Simulation summary

## Zn2NiTa2O8 (C2/c, no. 15)
HSE06 results
calculated band gap E_g: 4.76 eV

## Lu4Hf3O12 (P-1)
HSE06 results
calculated band gap E_g: 6.14 eV

## MgSc2Se4 spinel
r2SCAN results
calculated band gap E_g: 1.52 eV
experimental value: optical gap 2.3 eV (a weak edge, below a stronger one near 2.8 eV, at 295 K, from a Tauc plot of absorption, on a powder)

## calcium-ferrite-type CaCo2O4
DD-r2SCANH results
calculated band gap E_g: 3.26 eV

## HfV2O6 (Pbcn, no. 60)
HSE06 results
calculated band gap E_g: 2.17 eV

## Fe5Co24 (I-43m, no. 217)
r2SCAN results
calculated band gap E_g: 0.00 eV

## SrNdAlO4 (I4mm, no. 107)
HSE06 results
remark: 4f levels left out
calculated band gap E_g: 4.72 eV

## YPdGa (Pnma, no. 62)
r2SCAN+rVV10 results
calculated band gap E_g: 0.00 eV

## MgCdO2 (R-3m)
HSEsol results
calculated band gap E_g: 3.02 eV

## M'-YTaO4 (P2/c)
DD-r2SCANH with spin-orbit coupling results
calculated band gap E_g: 6.62 eV
experimental value: optical gap 5.1 eV (at an unstated temperature, from absorption and luminescence, on a powder)

## Ta5B12 (R-3m), no spin
optB86b-vdW results
calculated band gap E_g: 0.00 eV

## MgB2O4 (Pbcn)
HSE06 with spin-orbit coupling results
calculated band gap E_g: 7.10 eV

## Sr2Zn2As3 (C2/m, no. 12)
DD-r2SCANH with spin-orbit coupling results
calculated band gap E_g: 0.71 eV

## Ti2VC3 (P-3m1, no. 164)
r2SCAN results
calculated band gap E_g: 0.00 eV

## Ca2Bi2Se5 (P-3m1)
HSE06 results
calculated band gap E_g: 1.81 eV

## BaYCuTe3 (Cmcm, no. 63)
r2SCAN+rVV10 results
calculated band gap E_g: 0.76 eV

## MgNbN2 (R-3m)
r2SCAN results
calculated band gap E_g: 0.00 eV

## In2Si2O7 (C2/m, no. 12)
HSE06 results
calculated band gap E_g: 4.75 eV

## InGaAsP (R3m, no. 160)
HSE06 results
calculated band gap E_g: 1.19 eV

## CaPd3Si2 (C2/m)
r2SCAN results
calculated band gap E_g: 0.00 eV

## PtAsP (P2_13, no. 198)
HSE06 results
calculated band gap E_g: 1.17 eV

## GaVO3 (R-3, no. 148)
r2SCAN+U results
calculated band gap E_g: 1.34 eV

## spinel Ge3N4
G0W0 with spin-orbit coupling results
calculated band gap E_g: 3.57 eV

## chalcopyrite AgInSe2
DD-RSH-CAM with spin-orbit coupling results
calculated band gap E_g: 1.23 eV
experimental value: band gap 1.2 eV (chalcopyrite, direct)

## Hf(SO4)2 (Pnma)
DD-RSH-CAM with spin-orbit coupling results
calculated band gap E_g: 8.46 eV

## Cd2GeSiAs4 (I-4, no. 82)
HSE06 results
calculated band gap E_g: 1.01 eV

## NiSeO4 (Cmcm, no. 63)
HSE06 results
calculated band gap E_g: 4.36 eV

## NaAsF6 (R-3)
HSE06 results
calculated band gap E_g: 8.31 eV

## Zr11VO24 (P1, no. 1)
r2SCAN results
calculated band gap E_g: 1.19 eV

## BaTa2O6 (P-31m)
r2SCANh results
calculated band gap E_g: 5.76 eV
experimental value: BaTa2O6 (orthorhombic): band gap 4.1 eV

## CuMg2GaSe4 (I-42m, no. 121)
DD-r2SCANH with spin-orbit coupling results
calculated band gap E_g: 2.55 eV

## Ga2GeTe (I-42d, no. 122), start: r²SCAN
GW (G0W0@r2SCAN) results
calculated band gap E_g: 1.16 eV